Compound; Symmetry; System; observed; Functional; Remark; Cell volume per atom [A^3/atom]
C4N5Se3; P-1; -; -; optPBE-vdW; -; 15.5
Ga2Al2BAs5; R3m; -3.6% [0001] uniaxial strain; -; SevenNet-0 (machine-learned potential); -; 21.1
SnHg3Se2Te2; Cmm2; -; -; PET-MAD-S 1.6+D3(BJ) (machine-learned potential); -; 31.0
CoRh6Ni; I4/mmm; -; -; GGA-PBEsol; -; 12.8
BaCu2SnGe; I4mm; +1.2% biaxial strain in the (001) plane; -; MACE-MPA-0 (machine-learned potential); -; 22.7
ScIn6GaN8; P3m1; -; -; DFT-LDA; -; 14.3
Ba3CdO4; Amm2; -; -; SevenNet-0 (machine-learned potential); -; 20.8
LiCdPS4; I-4; -; -; r2SCAN meta-GGA; -; 23.5
In5CN4; I4/m; ε_biax = +1.5% in the (110) plane; -; GGA-PBEsol; -; 12.9
Pb2Cd3SeTe4; I4mm; -; -; MACE-MPA-0 (machine-learned potential); -; 31.0
Ti4S5Te3; P3m1; -; -; r2SCAN+D3(BJ); -; 22.3
Mg2Hg2ZnTe5; I-4m2; ε_biax = -1% in the (001) plane; -; OFR2; -; 32.4
Ga2Al6N6AsP; Cm; +2% [100] uniaxial strain; -; SOGGA; -; 13.0
In3AlP3As; Cm; ε_biax = -1.2% in the (010) plane; -; GGA-PBEsol; -; 24.3
Zn2HgP6F6; C2/m; -; -; r2SCAN+rVV10; -; 15.9
InCuFe2S4; I-42m; ε_biax = -0.75% in the (001) plane; -; GGA-PBEsol; -; 18.7
TaCrAl6; P4/mmm; -; -; GGA-PBEsol; -; 14.9
palmierite-type Ba3Nb2O8; R-3m; ε_biax = -1% in the (0001) plane; unstrained Ba3Nb2O8 (R-3m): volume = 17.29 Å³/atom (diffraction); PET-OMat-S+D3(BJ) (machine-learned potential); -; 17.5
WInO4; P-3m1; -; -; PET-OMat-S (machine-learned potential); -; 19.4
K2CdSnI6; R3; ε_biax = -1% in the (0001) plane; -; r2SCAN meta-GGA; -; 42.6
Pt2CuAl4; I4/mmm; -; -; r2SCAN meta-GGA; -; 14.9
Sn4GeSi3; Cm; +0.8% biaxial strain in the (001) plane; -; r2SCAN meta-GGA; -; 27.8
NaMgYI6; P312; -; -; GGA-PBEsol; -; 37.9
InBN2; P3m1; -; -; r2SCAN meta-GGA; -; 10.5
Co2AlGe; Fm-3m; -; -; BEEF-vdW; -; 11.9
Zr2TiSe6; P-31m; -; -; SCAN+rVV10; -; 24.5
Sc7Ni2Te2; Imm2; -3% uniaxial strain along [100]; -; r2SCAN meta-GGA; -; 21.3
MgHg2WN4; I-42m; -; -; GGA-PBEsol; -; 14.8
C10H18Br2N4S2Sn; P-1; -; volume = 11.75 Å³/atom (293 K, diffraction); rVV10; doubtful: the cell isn't fully relaxed; 11.3
RuTi2O6; P312; ε_biax = -1.5% in the (0001) plane; -; PET-OMat-S (machine-learned potential); -; 10.4
CdHg2ZnTe4; I-4; ε_biax = -1.6% in the (001) plane; -; HSE06 hybrid DFT; -; 33.2
manganese(II) selenate; Cmcm; ε_biax = -0.75% in the (001) plane; unstrained MnSeO4 (Pnma): volume = 13.39 Å³/atom (diffraction); r2SCAN meta-GGA; -; 13.1